Computed values

With HISS+SOC, we obtain for TiMoAu (P4/nmm, tetragonal) a volume of 15.9 Å³/atom. With r2SCAN, we obtain for InAl6N7 (R3m, rhombohedral) ([0001] axis strained by +1%, remaining dimensions unchanged) an average distance from each atom to its closest neighbor of 1.909 Å, a minimum distance from Al to its nearest neighbors of 1.868 Å and a longest Al bond length in the first coordination shell of 1.924 Å. With PBEsol+U, we obtain for MgZnSn2As4 (Pc, monoclinic) (remark: doubtful: the gap is so narrow that the bands may be inverted) a hole effective mass mh* harmonically averaged over directions of 0.086 mₑ. With r²SCAN0, we obtain for Sn3ZnO4 (Amm2, orthorhombic) (-3% (001) biaxial strain) a calculated bandgap energy of 1.90 eV. Calculations on Mg3Cu3S4Te2 (P3m1, trigonal) with HSE06 yield a ΔHf of -0.55 eV/atom. Calculations on Ba3NiO4 (R-3c, rhombohedral) with r²SCAN+rVV10 yield a volume of 18.1 Å³/atom. With PET-OMat-S (machine-learned potential), we obtain for lanthanum trialuminide (Pm-3m, cubic) a volume of 22.0 Å³/atom. Calculations on TiVSi (P4/nmm, tetragonal) (under uniaxial strain of -1% in the [100] direction) with HSE06 yield a calculated bandgap energy of 0.00 eV. With LDA, we obtain for RbCa2Cl5 (Immm) (+1.2% shear strain between [010] and [100]) a minimum optical phonon frequency ω_min at the Γ point (imaginary modes negative) of 53.76 cm⁻¹. Calculations on LiAgTe (P-6m2, hexagonal) with r2SCAN yield a calculated bandgap energy of 0.32 eV. Calculations on Heusler NbRu2Ga (Fm-3m, cubic) (constrained to the NbRu2Al lattice) with PBEsol (remark: doubtful) yield a ρ(300 K) of 26.0 uOhm cm. With GAM, we obtain for CdHgSeTe (R3m) (+3% biaxial strain in the (0001) plane) a strain energy per atom of 9.929 meV/atom and an average in-plane stress (tensile positive) of 1.608 GPa. Calculations on LiRuCl6 (P-1, triclinic) with r2SCAN yield a ΔHf of -0.97 eV/atom. Calculations on ZrInGa2 (I-4m2, tetragonal) with HSE06 yield an elastic Debye temperature θD of 376.5 K. Calculations on α-tin (Fd-3m, cubic) with SOGGA yield a volume of 34.5 Å³/atom. When it is measured, the volume is 34.19 Å³/atom (diffraction). Calculations on ordered In0.25Al0.75S (P63mc, hexagonal) with HSE06+D3(BJ) yield a me* of 0.55 mₑ.